DFT results

Compound  Symmetry  System  Method  Remark  Average volume per atom [Å³/atom]  expt.
AgBa4LiC2O10  I-42m  -  MACE-MPA-0 (machine-learned potential)  -  15.2  -
Cr2Sn3Ge  Amm2  -  r2SCAN meta-GGA  -  17.4  -
HgAl2PbBr4  C2/m  -  HISS+SOC  -  34.1  -
tellurobismuthite (Bi2Te3)  -  -  GFN1-xTB (tight binding)  -  30.2  volume = 33.95 Å³/atom (diffraction)
ordered Sc0.6Al0.4N  R-3m  -  DFT (PBEsol)  -  10.0  -
ordered Ge0.5Sn0.5S0.75Se0.25  R3m  -  HSE06 hybrid DFT  doubtful: it relaxed to a cell whose proportions differ from the given one's by over 8%  24.0  -
ordered CsLaZn0.5Cd0.5Se3  Amm2  -  DFT (PBEsol)  -  32.4  -
CoV  P21/m  -  HSE06 hybrid DFT  -  11.3  -
ScAsS  P4/nmm  -  HSE06 hybrid DFT  -  18.0  -
Ga2PtBa  R-3m  -  r2SCAN meta-GGA  -  24.1  -
AlRbSe2  R-3m  -  BEEF-vdW  -  26.2  -
Nb3TaCN  Cm  -  DFT (PBEsol)  -  13.6  -
CuAu-ordered GaAlAs2  P-4m2  at 8 GPa  GFN1-xTB (tight binding)  -  20.7  -
SnPb2S3  Immm  +0.5% (010) biaxial strain  BLYP  -  28.5  -
Rh2MgSrGe2  P-3m1  -  DFT-LDA  -  18.6  -
BaRu2GeP  I4mm  -  HISS+SOC  -  20.1  -
NiGeN2  P63/mmc  -  r2SCAN meta-GGA  -  10.3  -
LaLuCu2O2Te2  P4mm  -  PBEsol+U  -  18.8  -
Be3CdS3Se  Pmm2  -  r2SCAN+D3(BJ)  -  17.2  -
Pb2CdSnTe4  R3m  +2% uniaxial strain along [0001]  DFT-LDA  -  30.4  -
ordered Cs0.5Rb0.5AgSe  P4mm  -  DFT-LDA  -  26.7  -
InSb  Cmc21  -  PET-MAD-S 1.6 (machine-learned potential)  -  35.0  InSb (F-43m): volume = 33.85 Å³/atom (diffraction)
ordered In0.5Ga0.5S0.5Se0.5  R3m  -2% (0001) biaxial strain  rev-vdW-DF2  -  24.8  -
TiZrC  P3m1  -  GAM  -  15.2  -
rock-salt SnTe  Fm-3m  -  DFT-LDA  -  30.0  volume = 31.55 Å³/atom (diffraction)
ordered Zr0.25Ti0.75B  Pmm2  -  r2SCAN meta-GGA  -  11.4  -
RhNiBaP2  I-4m2  -  r2SCAN meta-GGA  -  19.3  -
ordered GaP0.2As0.8  I-4m2  +0.8% (001) biaxial strain  HSE06 hybrid DFT  -  22.6  -
NbAs  I41md  -1.2% biaxial strain in the (100) plane  SOGGA11  -  17.5  unstrained NbAs (I41md): volume = 17.39 Å³/atom (diffraction)
In3Ga2N4As  R3m  +0.75% uniaxial strain along [0001]  r2SCAN meta-GGA  -  16.1  -
SbAsSSe2  C2/m  -  HSE06+D3(BJ)  -  23.0  -
SrP4  P21/c  -  DFT (PBEsol)  -  24.8  -